First-principles data

DFT-PBEsol predicts that Pb2SeTe in R-3m (remark: doubtful: it includes the strain energy of another functional's geometry) has a formation enthalpy of -0.47 eV atom⁻¹.
SevenNet-0 (machine-learned potential) gives monoclinic AgCrO$_2$ in C2/m, No. 12 a Γ-point frequency of the computational cell's topmost phonon branch of 562.0 cm⁻¹.
DFT-PBE gives La3Sc2N5 in C2/m (at 6 GPa) a calculated band gap of 0.00 eV.
PET-OMat-S (machine-learned potential) predicts that monoclinic InGaAlN$_3$ in Cm, No. 8 (under biaxial strain of -1.2% in the (010) plane) has an atomic volume of 12.5 Å^3/atom.
Experiment gives ScAlO3 (perovskite, Pnma) at ambient pressure a density of 4.28 g/cm³. DFT-PBEsol predicts that ScAlO3 in I4/mcm (at 16 GPa) has an a of 4.964 Å, a lattice parameter c of 7.086 Å, a crystallographic density D$_x$ of 4.563 g/cm³, an average nearest-neighbor distance ⟨d$_{NN}$⟩ of 1.873 Å, a shortest center-to-vertex distance in the Al coordination polyhedron of 1.772 Å and a distance from Al to its farthest first-shell neighbor of 1.835 Å.
DFT (LDA) gives trigonal Ga$_2$NP in P3m1, No. 156 (in the unit cell of Al$_2$NP) (remark: without LO-TO splitting) an ω$_{max}$(Γ) of 601 cm⁻¹.
MACE-MPA-0 (machine-learned potential) predicts that a 2D sheet of SnSSe has a lowest q = 0 optical phonon frequency ν$_{opt}$ (minus sign if imaginary) of 136.1 cm⁻¹.
DFT-PBE predicts that TiTaVSi6 in P2 has an atomic volume of 13.9 Å^3/atom.
MACE-MPA-0 (machine-learned potential) predicts that rhombohedral MgZnO$_2$ in R$\bar{3}$m, No. 166 (under biaxial strain of -1.5% in the (0001) plane) (remark: without LO-TO splitting) has an ω$_{max}$(Γ) of 526 cm⁻¹.
CHGNet 0.3.0 (machine-learned potential) gives monoclinic K$_4$TiCO$_6$ in C2, No. 5 (remark: doubtful; without LO-TO splitting) an ω$_{max}$(Γ) of 1341 cm⁻¹.
DFT-PBE predicts that hexagonal ZrMoN$_2$ in P$\bar{6}$m2, No. 187 ((0001) plane strained biaxially by +1.5%, remaining dimensions unchanged) has an electronic density of states near the Fermi level (within about 0.2 eV) of 0.255 states/eV per atom, a strain energy of 9.340 meV/atom and a mean in-plane stress σ$_∥$ (positive = tensile) of 8.987 GPa.
PBE+D3(BJ) predicts that LiOH in P4/nmm (-2.4% uniaxial strain along [110]) has a strain energy of 1.456 meV/atom and a uniaxial normal stress (compression negative) of -1.944 GPa.
MACE-MPA-0 (machine-learned potential) gives monoclinic BaAl$_2$TiO$_6$ in P2$_1$/m, No. 11 a lowest q = 0 optical phonon frequency ν$_{opt}$ (minus sign if imaginary) of -208.3 cm⁻¹.
PET-MAD-S 1.6 (machine-learned potential) gives orthorhombic Sc$_4$InN$_5$ in Immm, No. 71 an atomic volume of 11.6 Å^3/atom.
DFT-PBE predicts that Ti3Se2O4 in C2 (+1.5% biaxial strain in the (001) plane) has a distance from Se to its farthest first-shell neighbor of 2.429 Å and an ε$_⊥$ (normal to the (001) plane) of -1.599 %.
SevenNet-l3i5 (machine-learned potential) predicts that Mg3Cd3Cu2O8 in Pmm2 has a polycrystalline shear modulus in the Voigt-Reuss-Hill approximation of 41.77 GPa, a Hill-averaged Young's modulus of 113.2 GPa, a ν (Hill average) of 0.355, a longitudinal acoustic velocity (polycrystalline average) of 5.523 km s⁻¹, an aggregate shear-wave velocity V$_S$ of 2.616 km s⁻¹ and a Θ$_D$ (elastic) of 390.4 K.
DFT-PBEsol gives SnNbO3 in Pm-3m a bulk modulus K of 197 GPa.
DFT-PBEsol predicts that monoclinic InGa$_2$Al$_3$P$_6$ in Cm, No. 8 (in the unit cell of InGa$_2$Al$_3$As$_6$) has an average nearest-neighbor distance ⟨d$_{NN}$⟩ of 2.462 Å and a mean bond length between the P site and its 4 nearest neighbours of 2.487 Å.
HSE06@PBE gives MgCd3O4 in P3m1 (+1% uniaxial strain along [0001], other dimensions held) a calculated band gap of 1.43 eV.
GFN1-xTB (tight binding) predicts that BN in Fmm2 (-3% uniaxial strain along [010], other dimensions held) (remark: doubtful) has a directional harmonic mean hole mass ⟨1/m$_h$*⟩⁻¹ of 1.373 mₑ.
DFT-PBEsol gives tetragonal Fe$_2$PtCo in I4/mmm, No. 139 (in the unit cell of Fe$_2$PtPd) an electronic density of states near the Fermi level (within about 0.2 eV) of 1.046 states/eV per atom, an average v$_F$ of 3.110 10⁵ m/s, a spin polarisation near the Fermi level of -68.36 %, a largest atomic spin magnetic moment of 2.805 μB, a ħω_p (directional average) of 5.746 eV and an ω$_p$ (basal plane) of 5.891 eV.
Experiment gives AuMnSb (F-43m) an ordered moment of 4.2 μB (for Mn). SCAN gives tetragonal AuMnSb in I$\bar{4}$m2, No. 119 an electronic density of states near the Fermi level (within about 0.4 eV) of 0.142 states/eV per atom and a largest atomic spin magnetic moment of 4.287 μB.
r²SCAN+D4 gives cubic Al$_3$BP$_4$ in P$\bar{4}$3m, No. 215 an atomic volume of 18.0 Å^3/atom.
DFT-PBEsol gives tetragonal WNi in P4/mmm, No. 123 (under biaxial strain of +0.8% in the (001) plane) a lowest q = 0 optical phonon frequency ν$_{opt}$ (minus sign if imaginary) of 173.4 cm⁻¹.